Calculated properties

Q: What does PBE+D3(BJ) give for a two-dimensional structure of BP?
A: The electron affinity (EA) is 4.21 eV.

Task: estimate the PET-OMAD-S+D3(BJ) (machine-learned potential) result for trigonal MoSSe in P-3m1, No. 164 (uniaxial [0001] strain of +1.5%).
Answer: elastic strain energy 0.988 meV per atom and tension-positive uniaxial stress 1.159 GPa

Q: What does PET-OMat-S (machine-learned potential) give for CoNi4Si10 in Immm?
A: The V/N is 13.1 Å³ per atom.

Task: estimate the rev-vdW-DF2 result for tetragonal SnO (biaxially strained by +2.4% in the (001) plane).
Answer: V/N 18.4 Å³ per atom
Measurements on unstrained SnO (P4/nmm) find a volume of 17.48 Å³/atom (diffraction).

Task: estimate the DFT (PBE) result for orthorhombic MgCdW2O6 in Pmn2_1, No. 31.
Answer: mean density of states in a window of roughly ±0.4 eV centred on EF 0.361 states/eV per atom

Q: What does DFT (PBEsol) give for Sn2Si3Ge5 in I-4m2 (-2.4% uniaxial strain along [110])?
A: The avg. transverse strain εT is 0.730 %.

Q: What does DFT (PBE) give for monoclinic Zr2TiN3 in C2/m, No. 12 (ordered, space group C2/m, 50% unlike pairs)?
A: The density ρ is 6.615 g/cc, the average nearest-neighbour interatomic distance is 2.206 Å, the unit cell dimension a is 16.53 Å, the lattice parameter b is 3.181 Å, the c lattice constant is 5.516 Å and the interaxial angle β in the conventional cell is 109.5 deg.

Task: estimate the DFT (PBE) result for orthorhombic HfZrGe2O8 in Pmm2, No. 25.
Answer: computed Eg^dir 1.132 eV

Q: What does Stillinger-Weber (force field) give for wurtzite HgS (uniaxial [11-20] strain of -2.4%)?
A: The V/N is 24.9 Å³ per atom.
Measurements on unstrained HgS (F-43m) find a volume of 25.05 Å³/atom (diffraction).

Q: What does r2SCAN meta-GGA give for monoclinic HfTi7Si8 in Pm, No. 6 (+1% strain along [010], no Poisson relaxation)?
A: The average nearest-neighbour interatomic distance is 2.497 Å, the shortest Hf nearest-neighbour distance is 2.631 Å and the longest Hf–neighbour distance in the first coordination sphere is 2.819 Å.

Q: What does EAM (force field) give for orthorhombic Ta3WMo2 in Amm2, No. 38 (uniaxial [010] strain of -1.5%)?
A: The V/N is 16.6 Å³ per atom.

Q: What does r2SCAN meta-GGA give for Ba3In2O3Se3 in Imm2 (on the lattice of Ba3In2O3S3)?
A: The average nearest-neighbour interatomic distance is 2.418 Å and the average distance from the Se site to its first coordination shell is 2.615 Å.

Q: What does r2SCAN meta-GGA give for Te in Pm-3m?
A: The V/N is 32.4 Å³ per atom.
As measured, Te (P3121) has a volume of 34.00 Å³/atom (diffraction).

Task: estimate the PET-MAD-S 1.6 (machine-learned potential) result for orthorhombic CdZnSSe in Pmm2, No. 25.
Answer: V/N 23.9 Å³ per atom

Task: estimate the GFN1-xTB (tight binding) result for monoclinic B3N2As in Cm, No. 8.
Answer: isotropic aggregate VS 4.785 km/s and θD from the mean sound velocity 730.1 K

Task: estimate the r2SCAN meta-GGA result for orthorhombic PtNi2Al3 in Fmm2, No. 42.
Answer: longest Al–neighbour distance in the first coordination sphere 2.469 Å

Task: estimate the DFT (PBE) result for cubic Co3S4 in Fd-3m, No. 227 (+1.5% strain along [001], no Poisson relaxation).
Answer: mean density of states in a window of roughly ±0.4 eV centred on EF 0.629 states/eV per atom

Q: What does DFT (PBEsol) give for rock-salt GeSe?
A: The unit cell dimension a is 5.561 Å, the density ρ is 5.855 g/cc and the average nearest-neighbour interatomic distance is 2.781 Å.
When it is measured, a = 5.73 Å (high-temperature cubic B1). When GeSe (Pnma) is measured, the density is 5.6 g/cm³.

Task: estimate the r2SCAN meta-GGA result for stannite-type Cu2HgSiTe4 (+1.5% strain along [110], no Poisson relaxation).
Answer: average nearest-neighbour interatomic distance 2.606 Å, shortest Cu nearest-neighbour distance 2.583 Å and longest Cu–neighbour distance in the first coordination sphere 2.589 Å

Task: estimate the GLLB-SC result for Zn6S5Se in P3m1 (-3% biaxial strain in the (0001) plane, other dimensions held).
Answer: conduction-band effective mass 0.20 m_e

Q: What does DFT (PBE) give for orthorhombic KLiTa2O6 in Amm2, No. 38?
A: The computed bandgap energy is 2.48 eV.

Q: What does DFT (PBE) give for rhombohedral In2CTe in R3m, No. 160 (biaxially strained by -2% in the (0001) plane)?
A: The lowest Γ-point phonon frequency excluding acoustic modes (imaginary reported as negative) is 55.42 cm-1.

Task: estimate the DFT (PBEsol) result for monoclinic MgAlSe2I in P2/m, No. 10.
Answer: θD from the mean sound velocity 225.9 K

Task: estimate the r2SCAN+rVV10 result for 3R-MoS2.
Answer: computed Eg^dir 1.800 eV